Simulation summary

| formula | space group | system | lab value | theory | V/N [Å3/atom] |
|---|---|---|---|---|---|
| ordered Na0.5Li0.5Se | #194 | - | - | LDA | 21 |
| ordered Mg0.25Zn0.75O | #156 | biaxially strained by +1.6% in the (0001) plane | - | PBEsol | 12 |
| Hf2CoNi2Si4 | #44 | - | - | r2SCAN | 15 |
| HfSTe | #156 | - | - | rVV10 | 27 |
| Co2NiGe6 | #164 | pressure: 3 GPa | - | MACE-MPA-0 (machine-learned potential) | 15 |
| magnesium titanate (MgTiO3) | #99 | - | MgTiO3 (R-3): volume = 10.25 Å³/atom (diffraction) | PBEsol | 12 |
| InGa3Te2Se2 | #156 | biaxially strained by -0.8% in the (0001) plane | - | PBE+D3(BJ) | 28 |
| LaFe7O12 | #204 | - | - | PBE+U | 11 |